DFT results

Task: estimate the DFT-PBE result for Au1 Pd1 Sn2 in P-3m1, #164.
Answer: volume 22.0 Å³ per atom

Task: estimate the DFT-PBEsol result for Au1 In2 Sb2 in P2/c, #13.
Answer: volume 24.4 Å³ per atom

Q: What does PBE+D3(BJ) give for I1 P1 W1 in P63mc, #186?
A: The volume is 20.0 Å³ per atom.

Q: What does DFT-PBEsol give for Hf4 I2 Mg1 N6 Zn1 in I4/mmm, #139?
A: The volume is 14.7 Å³ per atom.

Task: estimate the DFT-r2SCAN result for In1 Li1 O6 W2 in Fm-3m, #225.
Answer: volume 12.1 Å³ per atom

Q: What does PET-MAD-S 1.6 (machine-learned potential) give for β1-Cu3Al?
A: The volume is 12.0 Å³ per atom.

Task: estimate the DFT-PBEsol result for BAlN2 in P3m1.
Answer: volume 8.2 Å³ per atom

Task: estimate the MACE-MPA-0 (machine-learned potential) result for N1 Zr1 in P63/mmc, #194.
Answer: volume 12.3 Å³ per atom
In experiments on N1 Zr1 (Fm-3m), the volume is 11.99 Å³/atom (diffraction).

Task: estimate the DFT-PBE result for ordered CdTe0.25S0.75 in P-43m, #215.
Answer: volume 28.6 Å³ per atom

Task: estimate the DFT-r2SCAN result for wurtzite ZnS in P63mc, #186.
Answer: volume 19.6 Å³ per atom
When it is measured, the volume is 19.81 Å³/atom (diffraction).

Task: estimate the r2SCAN+rVV10 result for GeSb2Te4 in R3m.
Answer: volume 31.3 Å³ per atom

Q: What does MACE-MPA-0 (machine-learned potential) give for Li2 Nb1 O6 Sb1 in R3, #146?
A: The volume is 10.9 Å³ per atom.

Q: What does PET-OMAD-S+D3(BJ) (machine-learned potential) give for beta-Ge3N4 in P63/m?
A: The volume is 12.2 Å³ per atom.

Task: estimate the PET-MAD-S 1.6 (machine-learned potential) result for ordered Mg0.25Zn0.75Te in P63mc, #186.
Answer: volume 29.8 Å³ per atom

Task: estimate the DFT-r2SCAN result for Cd1 N8 W2 Zn5 in P1, #1.
Answer: volume 12.7 Å³ per atom

Q: What does DFT-PBE give for ordered Ga0.5Al0.5 in Aem2, #39?
A: The volume is 20.0 Å³ per atom.

Task: estimate the PET-OMat-S (machine-learned potential) result for ordered Al0.75In0.25P in P-43m, #215.
Answer: volume 22.1 Å³ per atom

Task: estimate the PET-OMat-S (machine-learned potential) result for Fe8 Mo3 Ti1 in P3m1, #156.
Answer: volume 12.3 Å³ per atom

Q: What does DFT-PBE give for Ge1 Pt1 Si3 Ta2 W1 in Pm, #6?
A: The volume is 15.5 Å³ per atom.

Q: What does PET-MAD-S 1.6 (machine-learned potential) give for ordered CdTe0.75S0.25 in P-43m, #215?
A: The volume is 32.6 Å³ per atom.

Q: What does DFT-PBE give for ordered Ta1.5Nb0.5O5 in Pm, #6?
A: The volume is 17.9 Å³ per atom.

Q: What does optB88-vdW give for wolframite InTaO4?
A: The volume is 12.4 Å³ per atom.
When it is measured, the volume is 11.98 Å³/atom (diffraction).

Task: estimate the MACE-MPA-0 (machine-learned potential) result for Mg3SiGe2N3P3 in P31m.
Answer: volume 16.2 Å³ per atom

Q: What does MEAM (force field) give for Co1 Mn1 in Pm-3m, #221?
A: The volume is 11.4 Å³ per atom.

Q: What does r2SCAN+D3(BJ)-ATM give for In4Ga4As4Bi3Sb in R3m?
A: The volume is 29.4 Å³ per atom.

Task: estimate the DFT-r2SCAN result for Na1 Sb1 Zn1 in P4/nmm, #129.
Answer: volume 24.2 Å³ per atom
In the lab, it shows a volume of 24.61 Å³/atom (diffraction).

Task: estimate the PBE+D3(BJ) result for Pt2STe in R3m.
Answer: volume 19.6 Å³ per atom

Q: What does PET-MAD-S 1.6 (machine-learned potential) give for As1 I1 Zn2 in P3m1, #156?
A: The volume is 27.6 Å³ per atom.

Task: estimate the DFT-PBE result for hexagonal Na3Sb in P63/mmc, #194.
Answer: volume 29.7 Å³ per atom
In experiments on it, the volume is 29.48 Å³/atom (diffraction).

Q: What does rigid-ion Morse (force field) give for Ba2 O6 Sn1 Ti1 in P4/mmm, #123?
A: The volume is 13.4 Å³ per atom.

Q: What does PET-OMat-S (machine-learned potential) give for B2 Hf1 V1 in Pmn21, #31?
A: The volume is 11.0 Å³ per atom.

Task: estimate the PET-OMat-S (machine-learned potential) result for Co1 Fe1 Ni1 in P3m1, #156.
Answer: volume 11.1 Å³ per atom